crystal & space group & case & method & remark & result & lab value \\
\hline
CdI2-type NiO₂ & - & +0.5% biaxial strain parallel to (0001) & GW (G₀W₀@PBE) & - & calculated min. direct gap 1.729 eV & - \\
Zr₃Hf₂S₇Se₃ & P3m1 & - & LAK & - & average electron effective mass 0.72 m0 & - \\
tetragonal TiBaO₃ & P4mm & -1.2% biaxial strain parallel to (001) & GW (G₀W₀@PBE) & - & calculated min. direct gap 4.089 eV & unstrained TiBaO3 (tetragonal, P4mm): smallest direct gap 3.05 eV (single crystal, 298 K, from k^2 extrapolation, optical absorption edge) \\
GeSiN₂O & Cm & - & MACE-MPA-0 (machine-learned potential) & - & V/N 13.1 Å3/atom & - \\
Ni₃Ir₃WTi & Pmm2 & - & GGA-PBE & - & V/N 13.4 Å3/atom & - \\
HfSeTe & - & freestanding sheet, in the unit cell of MoSeTe & GGA-PBE & - & E_vac − E_F 4.44 eV & - \\
Y2CdP2Br2 & R3m & -1.5% biaxial strain in the (0001) plane & HSE & - & calculated min. direct gap 1.201 eV & - \\
ZnMgO₂ & Cm & +3% biaxial strain parallel to (001) & PBE+D3(BJ) & - & calculated band gap E_g 1.70 eV & ZnMgO2 (alloy, P63mc): band gap 4.5 eV (film) \\
WTaO₅ & Amm2 & - & r²SCAN & doubtful: it includes the strain energy of another functional's geometry & ΔE_f -2.60 eV atom⁻¹ & - \\
FeOs₃La₅O₁₆ & P1̄ & - & PBE+U & - & max. atomic spin moment m_s 3.710 μB & - \\
Sr3Ga2O5Cl2 & I4/mmm & - & DFT-LDA & - & average electron effective mass 0.35 m0 & - \\
ilmenite SnZnO₃ & - & +3% biaxial strain parallel to (0001) & GGA-PBEsol & - & average electron effective mass 0.16 m0 & - \\
double perovskite Cs2InBiBr6 & Fm-3m & - & CHGNet 0.3.0+D3(BJ) (machine-learned potential) & - & V/N 41.2 Å3/atom & - \\
BiSbSeTe₂ & C2/m & - & PET-OMAD-S+D3(BJ) (machine-learned potential) & - & bulk modulus 45 GPa & - \\
TaZrSi2 & R-3m & - & PW91 & - & V/N 18.3 Å3/atom & - \\
rock-salt TiN & Fm-3m & +1.5% biaxial strain in the (001) plane & GGA-PBE & - & lowest ω_opt(Γ) (< 0 if imaginary) 461.0 cm-1 & - \\
Sb₂Te₂Se & - & freestanding sheet & GLLB-SC & - & calculated min. direct gap 1.570 eV & - \\
ZnCdO₂ & Pmc2₁ & - & MACE-MPA-0 (machine-learned potential) & - & V/N 14.5 Å3/atom & - \\
Ga₂PAs & P3m1 & - & PET-OMAD-S (machine-learned potential) & - & Hill shear modulus 40.30 GPa; aggregate Young's modulus Y (VRH) 101.5 GPa; stiffness matrix element C11 131.2 GPa; stiffness matrix element C12 50.96 GPa; stiffness matrix element C13 29.47 GPa; stiffness matrix element C33 148.9 GPa & - \\
AlGa₅N₆ & Cm & +2.4% biaxial strain parallel to (010) & HSE06@PBE & - & calculated band gap E_g 2.91 eV & - \\
CrPdO₂ & C2/m & -1.5% uniaxial deformation along [010] & HSE03 & - & max. atomic spin moment m_s 2.331 μB & unstrained CrPdO2 (delafossite, R-3m): ordered moment 2.2 μB (single crystal, for Cr, 2 K, single-crystal neutron diffraction) \\
TaLiO₃ & P4/mbm & - & GGA-PBE & - & ΔE_f -2.60 eV atom⁻¹ & TaLiO3 (rhombohedral, R3c): formation enthalpy -1416 kJ/mol (powder, 298 K, oxide melt solution calorimetry with thermochemical cycle) \\
GeS & R3m & - & GGA-PBE & - & Hill shear modulus 27.71 GPa; aggregate Young's modulus Y (VRH) 67.28 GPa; stiffness matrix element C11 105.5 GPa; stiffness matrix element C12 28.57 GPa; stiffness matrix element C13 24.18 GPa & - \\
Sn₂CaBaO₆ & P4/mmm & -1.6% biaxial strain parallel to (001) & DFT-LDA & doubtful & energy difference ΔE with respect to the unstrained lattice 8.755 meV atom⁻¹ & - \\
Sn₃Si₃C₄Ge₂ & P3m1 & - & rSCAN & - & electronic DOS in a window of about ±0.4 eV centered on the Fermi energy 0.130 states/eV per atom & - \\
rock-salt InP & - & - & PBEsol+D3 & without LO-TO splitting & top zone-centre optical mode 184 cm-1 & InP (F-43m): highest zone-centre phonon 304 cm⁻¹ (at room temperature, by Raman scattering, on a single crystal) \\
TiSi₂C₂Sn & P3m1 & - & DFT-LDA & - & electronic DOS in a window of about ±0.2 eV centered on the Fermi energy 0.484 states/eV per atom; max. atomic spin moment m_s 0.001 μB; electron spin polarization in an energy window around E_F 16.24 % & - \\
NbMo₃S₈ & Pmm2 & - & PBE+D3(BJ) & - & calculated band gap E_g 0.00 eV & - \\
RuTiBa₂O₆ & C2/m & in the unit cell of Ba₂PbRuO₆ & GGA-PBE & - & average nearest-neighbor distance ⟨d_NN⟩ 2.205 angstrom; avg. NN distance at the Ti site (6 neighbors) 2.101 angstrom & - \\
SiSn & P6₃mc & - & r²SCAN & - & ΔE_f 0.16 eV atom⁻¹ & - \\
Pb₃GeSSe₂Te & - & freestanding sheet, ε = +1.5% along the shortest lattice translation, zero transverse strain & HSEsol & doubtful & conduction band minimum below the vacuum level 3.58 eV & - \\
SnSiC2 & P-4m2 & +3% biaxial strain in the (110) plane & GGA-PBE & - & V/N 13.7 Å3/atom & - \\